Calculated properties

trigonal Si5 Sn1 (space group #156) by DFT-LDA (remark: without LO-TO splitting) => top optical phonon 494 cm⁻¹
tetragonal Al1 Ir1 Ru1 Ti1 (space group #99) by PET-OMat-S (machine-learned potential) (remark: without LO-TO splitting) => top optical phonon 397 cm⁻¹
rhombohedral O1 Se3 Zn4 (space group #160) by MACE-MPA-0+D3(BJ) (machine-learned potential) (remark: without LO-TO splitting) => top optical phonon 495 cm⁻¹
rock-salt LaP (space group Fm-3m), +1.5% biaxial strain in the (001) plane by PET-OMAD-S (machine-learned potential) (remark: without LO-TO splitting) => top optical phonon 168 cm⁻¹
tetragonal Hf1 Se1 Si1 (space group #129) by GGA-PBE (remark: without LO-TO splitting) => top optical phonon 334 cm⁻¹
tetragonal Lu1 O4 Ta1 (space group #115) by DFT-LDA (remark: without LO-TO splitting) => top optical phonon 679 cm⁻¹
rocksalt AgCl, -1% biaxial strain in the (001) plane by DFT-LDA (remark: without LO-TO splitting) => top optical phonon 145 cm⁻¹ [lab value: unstrained AgCl (Fm-3m): highest zone-centre phonon 119 cm⁻¹ (25 K, far-infrared reflection)]
AgFeMn2O6 (space group R3) by SevenNet-l3i5 (machine-learned potential) (remark: without LO-TO splitting) => top optical phonon 528 cm⁻¹
hexagonal As1 B1 (space group #194), +3% uniaxial strain along [11-20] by vdW-DF (remark: without LO-TO splitting) => top optical phonon 761 cm⁻¹ [lab value: unstrained As1 B1 (zinc blende, F-43m): highest zone-centre phonon 698 cm⁻¹ (single crystal, 294 K, Raman spectroscopy)]
Al2Cu (space group P-3m1) by EAM (force field) (remark: doubtful: it relaxed to a cell whose proportions differ from the given one's by over 8%; without LO-TO splitting) => top optical phonon 328 cm⁻¹
trigonal ordered Cd₀.₅Hg₀.₅Se (space group #156), -4.5% biaxial strain in the (11-20) plane, other dimensions held by PET-MAD-S 1.6 (machine-learned potential) (remark: without LO-TO splitting) => top optical phonon 210 cm⁻¹
Ge1 S1, two-dimensional (2D) nanosheet, +1% biaxial strain in its plane by BLYP (remark: without LO-TO splitting) => top optical phonon 324 cm⁻¹
MgCu2-type LaAl₂, at 1.5 GPa by PET-OMAD-S (machine-learned potential) (remark: without LO-TO splitting) => top optical phonon 321 cm⁻¹
CuAu-type LiBi by r2SCAN meta-GGA (remark: doubtful; without LO-TO splitting) => top optical phonon 247 cm⁻¹
anti-NiAs-type NbN, +1.6% biaxial strain in the (0001) plane by GGA-PBE (remark: without LO-TO splitting) => top optical phonon 625 cm⁻¹
In1 S1, two-dimensional (2D) nanosheet by GGA-PBEsol (remark: without LO-TO splitting) => top optical phonon 290 cm⁻¹
Ga5AlN6 (space group P3m1), -3.6% biaxial strain in the (10-10) plane, other dimensions held by r2SCAN meta-GGA (remark: without LO-TO splitting) => top optical phonon 866 cm⁻¹
orthorhombic tridymite (SiO₂) (space group #20) by GGA-PBE (remark: without LO-TO splitting) => top optical phonon 1220 cm⁻¹ [lab value: SiO2 (P42/mnm): highest zone-centre phonon 966.2 cm⁻¹ (Raman)]
orthorhombic Cd6 Se1 Te5 (space group #65) by PET-MAD-S 1.6 (machine-learned potential) (remark: without LO-TO splitting) => top optical phonon 140 cm⁻¹
dolomite-type MgCdC₂O₆ (space group #148), +1.8% shear strain between [1-100] and [0001] by GGA-PBE (remark: without LO-TO splitting) => top optical phonon 1393 cm⁻¹
hexagonal In1 Te1 (space group #187), -1.5% biaxial strain in the (0001) plane by PBE+D3(BJ) (remark: without LO-TO splitting) => top optical phonon 208 cm⁻¹
Sr2RuPbO6 (space group I4/m) by MACE-MPA-0 (machine-learned potential) (remark: without LO-TO splitting) => top optical phonon 470 cm⁻¹
Al3AsSb2 (space group I-4m2) by r²SCAN+D3(BJ) (remark: without LO-TO splitting) => top optical phonon 361 cm⁻¹
wurtzite ZnSe, -0.5% uniaxial strain along [0001] by GGA-PBEsol (remark: without LO-TO splitting) => top optical phonon 221 cm⁻¹ [lab value: unstrained ZnSe (zinc blende, F-43m): highest zone-centre phonon 205 cm⁻¹ (powder, 300 K, Raman scattering)]